At the PBEsol level, In2PAs (P-4m2) (-0.5% biaxial strain in the (001) plane) shows a volume of 27 Å³/atom.

According to PBE, tetragonal lead(II) titanate (uniaxial [100] strain of +3%) has a lowest optical phonon at the zone centre (negative if imaginary) of 92.45 cm⁻¹.

At the HSE06@PBE level, InPS4 (I-4) (+1% uniaxial strain along [100]) shows a theoretical smallest direct gap of 3.466 eV. When unstrained InPS4 (I-4) is measured, the band gap is 3.44 eV.

At the r2SCAN level, wurtzite SiGe (P63mc, No. 186) shows a volume of 21 Å³/atom.

At the PET-OMat-S (machine-learned potential) level, CdZn3O4 (P3m1, No. 156) shows a volume of 13 Å³/atom.

According to PET-OMat-S (machine-learned potential), MnCo3Ni (R3m, No. 160) has an elastic constant C44 of 86.65 GPa, a Poisson's ratio (Hill average) of 0.214, a longitudinal speed of sound in a polycrystal of 5.505 km/s, a transverse speed of sound in a polycrystal of 3.321 km/s and an elastic Debye temperature of 493.9 K.

According to PBEsol, a 2D slab of Sn2SSe has an ionization potential of 4.3 eV.

According to PBE, NbWS2Se2 (P-6m2) has a density of states within about 0.2 eV of the Fermi level of 0.469 states/eV per atom.

At the GW (G0W0 from PBE) level, Ga3AlP3As (Cm) (+3% uniaxial strain along [010]) shows a theoretical band gap of 1.8 eV.

At the B3LYP level, InGa3TeSe3 (P3m1) (+1% uniaxial strain along [11-20]) (remark: doubtful: the step to a band edge, which was taken from another method's bands, may not hold here) shows a theoretical band gap of 0.7 eV.

According to r2SCAN+D3(BJ), a sheet of SbP has a theoretical band gap of 0.6 eV.

According to MACE-MPA-0 (machine-learned potential), CdHgSSe (R3m, No. 160) has a formation energy of -0.4 eV/atom.

At the GLLB-SC level, SnSi2O6 (C2, No. 5) (pressure: 8 GPa) shows a theoretical band gap of 6.0 eV.

According to r2SCAN+D3(BJ)-ATM, YInAlGaO6 (R3, No. 146) ((0001)-plane biaxial strain: +1%) has a volume of 11 Å³/atom.

At the PBE level, Cs2Sn2Cl3Br3 (P4mm) (-0.8% uniaxial strain along [100]) shows an energy relative to the unstrained cell of 0.394 meV/atom and a uniaxial stress, positive in tension of -0.364 GPa.

According to PBEsol, PbTiO2Te (I4mm, No. 107) (pressure: 10 GPa) has a density of states within about 0.2 eV of the Fermi level of 0.275 states/eV per atom.

At the PET-OMat-S (machine-learned potential) level, Mn6GaAl (Cmmm, No. 65) ((001)-plane biaxial strain: +2.4%) shows an energy relative to the unstrained cell of 9.746 meV/atom and a mean in-plane stress, positive in tension of 5.271 GPa.

According to GW (G0W0 from PBE), zirconium disulphide (P-3m1, No. 164) ((0001)-plane biaxial strain: -2.25%) has a theoretical smallest direct gap of 2.208 eV.

At the PBE level, NiAs-type PtSb (P63/mmc) (-1% biaxial strain in the (11-20) plane) shows a volume of 21 Å³/atom. In the lab, unstrained PtSb (P63/mmc) shows a volume of 20.20 Å³/atom (diffraction).

According to PBE+D3(BJ), NbMoS3Se (P3m1, No. 156) has a volume of 18 Å³/atom.

At the SevenNet-l3i5 (machine-learned potential) level, GeHfO4 (P21/m, No. 11) (remark: doubtful) shows a volume of 18 Å³/atom. As measured, GeHfO4 (I41/a) has a volume of 10.34 Å³/atom (diffraction).

At the vdW-DF-cx level, HfSnO4 (P-4m2) shows a theoretical smallest direct gap of 2.024 eV.

At the PBEsol level, TiGe (F-43m, No. 216) (at the lattice parameters of PbGe) (remark: without LO-TO splitting) shows a highest zone-center phonon of 156 cm-1.

According to LDA, Ga3Al3Sb3Bi2As (Cm, No. 8) (pressure: 6 GPa) has a theoretical band gap of 0.5 eV.